DFT results

ZnNi2Ga (P4/mmm, no. 123) | DFT (r2SCAN) | density 8.923 g/cm³ | mean distance to the nearest neighbour 2.471 Å | lattice constant a 2.861 Å | lattice constant c 5.742 Å | mean distance from the Zn site to its 14 nearest neighbours 2.656 Å
B2Al4N3As3 (P3m1, no. 156) | r2SCAN+rVV10+SOC | formation energy -0.37 eV/atom
WRuNi2 (I4/mmm, no. 139) | DFT (PBEsol) | bulk modulus 292 GPa
Y2ZrN3 (P-3m1), at 16 GPa | hybrid DFT (HSE06) | theoretical band gap 0.00 eV
Ag2InGaTe4 (I-4, no. 82), P = 8 GPa | MS0 | theoretical smallest direct gap 0.747 eV [experiment: AgGa0.5In0.5Te2 (alloy, I-42d): band gap 1.16 eV (film, 295 K, optical absorption edge)]
SrInF5 (P-1) | G0W0+BSE | refractive index at 589 nm with excitons 1.451
Cd4As3P5 (P2) | AM05 | theoretical band gap 0.71 eV
Nb2Ru (P-3m1, no. 164) | optB88-vdW (remark: without LO-TO splitting) | highest zone-center phonon 241 cm-1
AgAuGa2Se4 (I-4, no. 82) | PET-OMat-S (machine-learned potential) (remark: without LO-TO splitting) | highest zone-center phonon 222 cm-1
SrCa2O3 (Immm, no. 71) | AK13 | theoretical band gap 4.77 eV
Cs2MgTiTe4 (I-42m, no. 121) | DFT (r2SCAN) | hole mass (harmonic mean over directions) 1.235 m_e
BeTe (F-43m) | DFT (PBEsol) | volume 22.1 Å³/atom
silver tetraiodocadmate (I-42m, no. 121) | hybrid DFT (HSE06) | volume 39.9 Å³/atom
BaScSb (P4/nmm, no. 129) | PET-OMat-S (machine-learned potential) | lowest optical phonon at the zone centre (negative if imaginary) 56.94 cm⁻¹
Ti3Au (Cmcm, no. 63) | optPBE-vdW | volume 17.1 Å³/atom [experiment: Ti3Au (Pm-3m): volume 17.83 Å³/atom (diffraction)]
K3RbIn2Sb2 (Pm), on the lattice of K3RbAg2Sb2 | DFT (r2SCAN) | density of states within about 0.2 eV of the Fermi level 0.471 states/eV per atom
Co3ZnAl2 (P4/mmm, no. 123) | PET-OMat-S (machine-learned potential) | volume 11.7 Å³/atom
lithium hydride (Fm-3m, no. 225) | PET-OMAD-S (machine-learned potential) | bulk modulus 37 GPa [experiment: bulk modulus 32.35 GPa (from measured elastic constants)]
K2Li2TiS4 (C222, no. 21) | SevenNet-0 (machine-learned potential) | volume 24.8 Å³/atom
PtSeSO8 (Cm, no. 8), (010)-plane biaxial strain: -0.8% | HSE06+D3(BJ) | theoretical band gap 3.63 eV
PdAu5 (Cmmm, no. 65), using the NiAu5 cell parameters | SevenNet-l3i5 (machine-learned potential) (remark: without LO-TO splitting) | highest zone-center phonon 146 cm-1
LaAlSeS (Pm, no. 6), (001) in-plane biaxial strain of +1.6%, no out-of-plane cell relaxation | HISS (remark: without LO-TO splitting) | highest zone-center phonon 336 cm-1
Hf3Pt3Ge2C (I-4m2, no. 119), using the Ti3Pt3Ge2C cell parameters | DFT (r2SCAN) | mean distance to the nearest neighbour 2.494 Å | mean distance from the Hf site to its first shell of neighbours 2.719 Å
Pb4SeTe3 (Cmmm, no. 65) | r2SCAN50 | theoretical band gap 2.49 eV